W2MoSi6 (C222, No. 21), ε_biax = -0.75% in the (001) plane | PBEsol | E_strain: 2.179 meV per atom | average in-plane stress (tensile positive): -3.461 GPa
Pb3SnNb2O9 (P4/mmm, No. 123) | MACE-MPA-0 (machine-learned potential) | volume per atom: 14 Å³ per atom
GaAlSb2 (P3m1) | PBEsol+D3(BJ) | harmonic mean of the directional hole effective masses: 0.117 mₑ
HfSnO4 (Cmmm, No. 65), +1.6% equibiaxial strain in (100), other strain components zero | PBE0@PBE | calculated energy band gap: 4.4 eV
Cd2SeTe (P3m1, No. 156), pressurized to 4 GPa | r2SCAN | calculated lowest direct bandgap: 0.774 eV
RbAu (Pm-3m, No. 221) | r2SCAN+rVV10 | bulk modulus: 19 GPa
MgZn5O6 (Cm), +0.8% biaxial strain in the (001) plane | rigid-ion Morse (force field) | E_strain: 0.779 meV per atom | average in-plane stress (tensile positive): 1.304 GPa
Co2Ag3Al (P2/m), on the lattice of Co2Ag3Cu | PBE | density of states within about 0.2 eV of the Fermi energy: 0.875 states/eV per atom | DOS spin polarization near EF: -64.11 % | largest atomic spin magnetic moment: 1.506 Bohr magnetons
rock-salt ZrN (Fm-3m), -0.75% biaxial strain in the (001) plane | AM05 (remark: without LO-TO splitting) | maximum zone-center phonon frequency (no LO-TO splitting): 522 cm^-1
CaAu2ZrS4 (Pc, No. 7) | SevenNet-l3i5 (machine-learned potential) | heat of formation: -1.0 eV/atom
ThPt2Ge2 (P4/nmm), +2% biaxial strain in the (001) plane | PBEsol | calculated energy band gap: 0.0 eV
β-Sn3N4 (P63/m) | SevenNet-0 (machine-learned potential) | bulk modulus: 103 GPa; vs experiment: Sn3N4 (γ, spinel, Fd-3m): bulk modulus 149 GPa (equation of state)
Ga3AlP2Bi2 (Amm2) | PBEsol+D3 (remark: without LO-TO splitting) | maximum zone-center phonon frequency (no LO-TO splitting): 402 cm^-1
BiSbSe3, freestanding sheet, uniaxial ε = -2% along the shortest lattice translation | r2SCAN+D3(BJ) (remark: doubtful) | E_vac − E_VBM: 5.8 eV
cubic Mg2Sn, pressurized to 2 GPa | PBEsol | volume per atom: 25 Å³ per atom; vs experiment: Mg2Sn (Fm-3m) at ambient pressure: volume 25.80 Å³/atom (diffraction)
Ge2Si3 (Cm, No. 8) | GFN1-xTB (tight binding) | calculated lowest direct bandgap: 0.696 eV
Hf2Zr3N5 (I4/mmm) | PBEsol | density of states within about 0.2 eV of the Fermi energy: 0.315 states/eV per atom
β-Li3PO4, ε_biax = +0.75% in the (100) plane | PBE | calculated energy band gap: 5.9 eV; vs experiment: unstrained Li3PO4 (γ, Pnma): band gap 8.0 eV (single crystal)
tungstenite (WS2) (P6_3/mmc, No. 194) | GW (G₀W₀@PBE) | calculated energy band gap: 1.4 eV; vs experiment: band gap 1.4 eV (bulk, indirect)
Ta3AlC2 (P6_3/mmc, No. 194) | PBEsol | density of states within about 0.4 eV of the Fermi energy: 0.197 states/eV per atom
KCrSe2 (R-3m, No. 166) | PBEsol | largest atomic spin magnetic moment: 2.859 Bohr magnetons
HfSn3O6 (P4/mmm, No. 123) | PBEsol (remark: without LO-TO splitting) | maximum zone-center phonon frequency (no LO-TO splitting): 777 cm^-1
Si5Ge4Sn (R3m, No. 160) | PET-OMAD-S (machine-learned potential) | bulk modulus: 71 GPa
HfCo6Ge4Si2 (P-6m2, No. 187) | PBEsol | heat of formation: -0.5 eV/atom
NaHfAl4 (Pm) | PET-MAD-S 1.6 (machine-learned potential) | heat of formation: 0.0 eV/atom
SnGeSe4 (P2/m, No. 10), ε_biax = -3% in the (100) plane | PBE+D3(BJ) | average in-plane stress (tensile positive): -4.075 GPa
ilmenite-type ZnGeO3 (R-3, No. 148), uniaxially strained by -2% along [1-100] | PBE | c-axis length: 14.16 angstrom | volumetric mass density: 6.001 g/cc | mean nearest-neighbour (NN) spacing: 1.914 angstrom | shortest bond length from O to its first coordination sphere: 1.882 angstrom | distance from O to its farthest first-shell neighbor: 2.037 angstrom | average transverse strain: 0.765 %; vs experiment: ZnGeO3 (ilmenite type, high-pressure phase, R-3): a = 4.957, c = 13.86 Å
InGaPSb (Pmm2, No. 25), ε_biax = -1% in the (001) plane | r2SCAN | E_strain: 1.657 meV per atom | average in-plane stress (tensile positive): -0.944 GPa
1T-HfSe2 (P-3m1, No. 164) | B3LYP | calculated lowest direct bandgap: 2.577 eV; vs experiment: smallest direct gap 2.02 eV (1T, reflectivity)
ScGa2AlN4 (Pm) | PBE | lowest optical phonon frequency at Γ (imaginary shown as negative): 141.4 cm^-1
cubic CdS (F-43m, No. 216) | PET-OMat-S (machine-learned potential) | volume per atom: 26 Å³ per atom; vs experiment: volume 24.81 Å³/atom (diffraction)
Bi2Se3, freestanding sheet, ε_biax = +1% in plane | PET-MAD-S 1.6 (machine-learned potential) | lowest optical phonon frequency at Γ (imaginary shown as negative): 33.96 cm^-1